Calculated properties

Formula; Space group; System; Theory; Result; experiment
CaMg4Sc; R3m; -; GGA-PBEsol; "density 2.012 g/cm³; mean distance to the nearest neighbour 3.143 Å; lattice constant a 5.967 Å; lattice constant c 14.63 Å; mean distance from the Sc site to its 16 nearest neighbours 3.537 Å"; -
ordered Ga0.5Sc0.5N; No. 12; -; GGA-PBE; "density 5.511 g/cm³; mean distance to the nearest neighbour 2.155 Å; lattice constant a 10.33 Å; lattice constant b 3.120 Å; lattice constant c 5.400 Å; β of the conventional cell 98.90 °"; -
A15 Cr3Si; -; -; GGA-PBEsol; "density 6.867 g/cm³; mean distance to the nearest neighbour 2.298 Å; lattice constant a 4.465 Å; mean distance from the Cr site to its 14 nearest neighbours 2.595 Å"; density 6430 kg/m³ (A15), a = 4.564 Å (A15, X-ray diffraction)
ordered AlSe0.5S0.5; No. 31; -; GGA-PBE; "density 2.685 g/cm³; mean distance to the nearest neighbour 2.355 Å; lattice constant a 3.750 Å; lattice constant b 5.813 Å; lattice constant c 9.362 Å; mean distance from the Al site to its 4 nearest neighbours 2.441 Å"; -
TaW3S8; No. 187; -; r2SCAN+D3(BJ); "density 7.477 g/cm³; mean distance to the nearest neighbour 2.420 Å; lattice constant a 3.207 Å; lattice constant c 24.65 Å; mean distance from the W site to its 6 nearest neighbours 2.413 Å"; -
NbSi2C3; No. 156; -; r2SCAN+rVV10; "density 4.704 g/cm³; mean distance to the nearest neighbour 1.851 Å; lattice constant a 2.868 Å; lattice constant c 9.172 Å; mean distance from the Nb site to its first shell of neighbours 2.232 Å"; -
CaBi2SnO6; R-3; -; GGA-PBE; "density 7.151 g/cm³; mean distance to the nearest neighbour 2.182 Å; lattice constant a 6.098 Å; lattice constant c 14.55 Å; mean distance from the Bi site to its 3 nearest neighbours 2.336 Å"; -
cristobalite-like GeSe2; No. 122; -; rev-vdW-DF2; "density 4.725 g/cm³; mean distance to the nearest neighbour 2.400 Å; lattice constant a 5.713 Å; lattice constant c 9.931 Å; shortest distance from Ge to another atom 2.400 Å"; "a = 5.731, c = 9.691 Å (powder X-ray diffraction); GeSe2 (orthorhombic): density 4.345 g/cm³"
rutile VO2; P42/mnm; -; GGA-PBEsol; "density 4.763 g/cm³; mean distance to the nearest neighbour 1.907 Å; lattice constant a 4.540 Å; lattice constant c 2.806 Å; mean distance from the V site to its 6 nearest neighbours 1.911 Å"; density 4.67 g/cm³ (rutile), a = 4.53, c = 2.869 Å (rutile, high-temperature tetragonal phase)
ThSbS; No. 129; -; r²SCAN; "density 8.464 g/cm³; mean distance to the nearest neighbour 2.899 Å; lattice constant a 4.200 Å; lattice constant c 8.585 Å; mean distance from the S site to its 5 nearest neighbours 2.999 Å"; -
PtGe; R-3m; -; GGA-PBE; "density 9.907 g/cm³; mean distance to the nearest neighbour 2.391 Å; lattice constant a 4.358 Å; lattice constant c 16.37 Å; mean distance from the Pt site to its 4 nearest neighbours 2.485 Å"; -
fcc Co; -; ↑↓↑↓ spin stacking of (001) planes; r²SCAN; "density 8.837 g/cm³; mean distance to the nearest neighbour 2.365 Å"; Co (β, Fm-3m): density 8.7 g/cm³ (293 K)
MnCd3; No. 123; -; GGA-PBEsol; "density 8.830 g/cm³; mean distance to the nearest neighbour 2.928 Å; lattice constant a 4.318 Å; lattice constant c 3.956 Å; mean distance from the Cd site to its 12 nearest neighbours 2.970 Å"; -
Zn3Ge2; P4/mbm; -; GGA-PBE; "density 6.169 g/cm³; mean distance to the nearest neighbour 2.662 Å; lattice constant a 6.813 Å; lattice constant c 3.960 Å; mean distance from the Zn site to its first shell of neighbours 3.118 Å"; -
Ta2Zr3CN4; No. 38; -; GGA-PBEsol; "density 10.04 g/cm³; mean distance to the nearest neighbour 2.245 Å; lattice constant a 2.879 Å; lattice constant b 3.046 Å; lattice constant c 26.53 Å; mean distance from the Zr site to its 6 nearest neighbours 2.304 Å"; -
Fe5Co3Pd2; No. 123; -; GGA-PBEsol; "density 9.336 g/cm³; mean distance to the nearest neighbour 2.482 Å; lattice constant a 2.729 Å; lattice constant c 15.98 Å; mean distance from the Pd site to its 12 nearest neighbours 2.673 Å"; -
AlTiO3; No. 156; -; PBE+D3(BJ); "density 3.814 g/cm³; mean distance to the nearest neighbour 1.855 Å; lattice constant a 3.023 Å; lattice constant c 6.757 Å; mean distance from the Ti site to its 6 nearest neighbours 2.066 Å"; -
WPt; No. 123; -; GGA-PBE; "density 20.18 g/cm³; mean distance to the nearest neighbour 2.745 Å; lattice constant a 2.745 Å; lattice constant c 4.140 Å; mean distance from the Pt site to its 14 nearest neighbours 2.960 Å"; -
MgGe2Br6; No. 164; -; rVV10; "density 4.128 g/cm³; mean distance to the nearest neighbour 2.811 Å; lattice constant a 3.987 Å; lattice constant c 18.96 Å; mean distance from the Mg site to its 6 nearest neighbours 2.734 Å"; -
Pb2ZrSnO6; No. 25; -; GGA-PBE; "density 8.182 g/cm³; mean distance to the nearest neighbour 2.148 Å; lattice constant a 4.159 Å; lattice constant b 8.269 Å; lattice constant c 4.250 Å; mean distance from the Zr site to its 5 nearest neighbours 2.081 Å"; -
Y2PdZnSn4; No. 123; -; GGA-PBEsol; "density 7.857 g/cm³; mean distance to the nearest neighbour 3.093 Å; lattice constant a 4.490 Å; lattice constant c 8.644 Å; mean distance from the Zn site to its 12 nearest neighbours 3.167 Å"; -
Ta3VSe10; No. 8; -; GGA-PBEsol; "density 5.833 g/cm³; mean distance to the nearest neighbour 2.394 Å; lattice constant a 12.30 Å; lattice constant b 6.589 Å; lattice constant c 10.94 Å; β of the conventional cell 117.3 °"; -
cubic ZrO; -; -; GGA-PBEsol; "density 7.604 g/cm³; mean distance to the nearest neighbour 2.271 Å; lattice constant a 4.541 Å; mean distance from the O site to its 6 nearest neighbours 2.271 Å"; a = 4.62 Å (diffraction)
AlGaS3; No. 155; -; GGA-PBEsol; "density 3.655 g/cm³; mean distance to the nearest neighbour 2.379 Å; lattice constant a 6.077 Å; lattice constant c 16.44 Å; mean distance from the S site to its 4 nearest neighbours 2.432 Å"; -